DFT-r2SCAN gives YGaAlN3 [#9] a largest coupling of a longitudinal thickness vibration of 8.8 %, a largest longitudinal piezoelectric strain coefficient of 11.5 pC/N, a largest longitudinal piezoelectric stress coefficient of 1.94 C/m², a largest transverse coefficient e31,f of a clamped film of 1.68 C/m², a largest longitudinal piezoelectric voltage coefficient of 65.6 mV m/N and a largest harvesting figure e31,f²/ε of 17.9 GPa.

DFT-r2SCAN gives Bi4WO8Te(311) surface [#30] a surface energy of 0.54 J/m2.

DFT-r2SCAN gives Pt5Si3(100) surface [#12] a surface energy of 1.33 J/m2.

DFT-r2SCAN predicts that SrThP2 [#141] has an electronic permittivity by r2SCAN of 11.33.

DFT-r2SCAN gives NiTi2O5 [#15] a density of 4.70 g/cm³, an energy above competing phases of 15 meV/atom and a cohesive energy of 6.29 eV/atom.

Measurements on Sc2O3 (Ia-3) find a thermal conductivity of 18 W/(m K) (single crystal, undoped). Measurements on Sc2O3 (bixbyite, Ia-3) find a thermal conductivity of 17 W/(m K) (298 K). Boltzmann equation in PET-MAD, on a structure that the potential relaxed and DFT didn't predicts that Sc2O3 [#12] (temperature: 300) has a share of the lattice thermal conductivity that is tunnelling between modes at 300 K by the Boltzmann equation in a learned potential of 6.00 %, a share of the heat-carrying phonons' scattering that is by four-phonon collisions at 300 K by the Boltzmann equation in a learned potential of 7.0 %, a free path beyond which half of the heat is carried at 300 K by the Boltzmann equation in a learned potential of 17.3 nm, a lattice thermal conductivity along a at 300 K by the Boltzmann equation in a learned potential of 8.39 W/(m K), a lattice thermal conductivity along b at 300 K by the Boltzmann equation in a learned potential of 11.32 W/(m K) and a lattice thermal conductivity along c at 300 K by the Boltzmann equation in a learned potential of 6.96 W/(m K).

As measured, Tl2O (R-3m) has a volume of 22.51 Å³/atom (diffraction). HSE06+D3 predicts that Tl2O [#164] has a volume of 22.0 Å³/atom.

DFT-HSE06 predicts that CaB2O4(I) (temperature: 300) has a lattice thermal conductivity along c at 300 K by the Boltzmann equation in HSE06 of 1.99 W/(m K).

DFT-r2SCAN gives Ba3Ir [#63] a spin polarisation of the current, negative for the minority spin of 0.00 %, a lowest plasma frequency of any direction of 1.89 eV, a highest plasma frequency of any direction of 3.47 eV, a resistivity times mean free path of 27.2 10⁻¹⁶ Ω m², a resistivity times mean free path, along the best axis of 16.4 10⁻¹⁶ Ω m² and a resistivity times mean free path, along the worst axis of 48.0 10⁻¹⁶ Ω m².

DFT-r2SCAN gives Lu2Mg3Ti2GeO12 [I41/acd] a volume of 11.4 Å³/atom.

DFT-r2SCAN gives Co2Al9 [#14] a shear modulus of 83 GPa and a Young's modulus of 200 GPa.

r2SCAN+U gives Mg4VO5(10-10) surface [#194] a surface energy of 2.89 J/m2.